Calculated properties

When thallium bismuth sulfide in R$\bar{3}$m (under an applied pressure of 2 GPa) is calculated with PBEsol (remark: doubtful: the gap is so narrow that the bands may be crossed or inverted), the calculated direct gap E$_{g}$,dir is 0.030 eV. In the lab, TlBiS2 (R-3m) at ambient pressure shows a band gap of 0.4 eV.
When silicon-I is calculated with GW (G0W0@PBE), the calculated direct gap E$_{g}$,dir is 3.191 eV. In the lab, Si (Fd-3m) shows a smallest direct gap of 3.4 eV (300 K).
We ran GW (G0W0@PBEsol) on Al2AsSb in P-4m2 (at 1 GPa) and found that its calculated direct gap E$_{g}$,dir is 1.253 eV.
When carbon in Fd$\bar{3}$m (under an applied pressure of 4 GPa) is calculated with SCC-DFTB (tight binding), the calculated direct gap E$_{g}$,dir is 6.987 eV. Measurements on C (Fd-3m) at ambient pressure find a smallest direct gap of 7.3 eV (ultraviolet reflectance with Kramers-Kronig analysis).
When O3-NaRhO$_{2}$ is calculated with WC, the calculated direct gap E$_{g}$,dir is 1.349 eV. As measured, it has a band gap of 1.8 eV (298 K, UV-vis diffuse reflectance).
We ran PBEsol on rock salt lithium chloride in Fm$\bar{3}$m and found that its calculated direct gap E$_{g}$,dir is 6.336 eV. Experiment gives it a band gap of 9.4 eV.
When KYSe2 in R-3m is calculated with vdW-DF-C09, the calculated direct gap E$_{g}$,dir is 2.667 eV.
We ran WC on Sr2NBr in R-3m and found that its calculated direct gap E$_{g}$,dir is 2.019 eV.
We ran r2SCAN on BeWO4 in F-43m and found that its calculated direct gap E$_{g}$,dir is 5.551 eV.
When alpha-calcium fluoride (biaxially strained by -1.5% in the (001) plane) is calculated with HSE06, the calculated direct gap E$_{g}$,dir is 9.824 eV. Measurements on unstrained CaF2 (Fm-3m) find a smallest direct gap of 12.1 eV (far-UV reflectance).
We ran HSE06 on AlTiCN in R3m (on the lattice of AlZrCN) and found that its calculated direct gap E$_{g}$,dir is 2.008 eV.
We ran PW91 on HgAl$_{2}$S$_{4}$ in I$\bar{4}$ and found that its calculated direct gap E$_{g}$,dir is 2.265 eV.